Simulation summary

* La3AlC (Pm-3m), +3% biaxial strain in the (001) plane: PBEsol mean density of states in a window of roughly ±0.2 eV centred on E_F 0.784 states/eV per atom
* Sc2Y2AlN5 (R3m), ε_biax = +2.25% in the (0001) plane, all other strains zero: PBEsol average distance from each atom to its closest neighbor 2.288 Å, minimum first-shell distance around N 2.206 Å, d_max from N to its first coordination shell 2.395 Å
* AuAg2CuIn (R3m), at 6 gigapascals: PBEsol volume per atom 16.1 A^3/atom
* LaNbO4 (P-4m2): HSE06 calculated smallest direct gap 3.394 eV; vs lab value: LaNbO4 (C2/c): optical gap 4.35 eV (from a fit that allows for excitons, at an unstated temperature, by diffuse reflectance, on a powder)
* rock-salt sodium fluoride, under uniaxial strain of +2% in the [110] direction: vdW-DF-cx (remark: without LO-TO splitting) highest Γ-point phonon frequency 247 cm^-1; vs lab value: unstrained NaF (Fm-3m): highest zone-centre phonon 250.5 cm⁻¹
* CsLiO (Cmcm): PBE+U+D3 CBM effective mass 0.44 m_e
* fcc aluminium: PBE+SOC mean density of states in a window of roughly ±0.2 eV centred on E_F 0.394 states/eV per atom, average v_F 14.94 10⁵ m/s
* MnCoSb2As2 (Pm), at 12 GPa: PBEsol net spin moment 0.10 Bohr magnetons per atom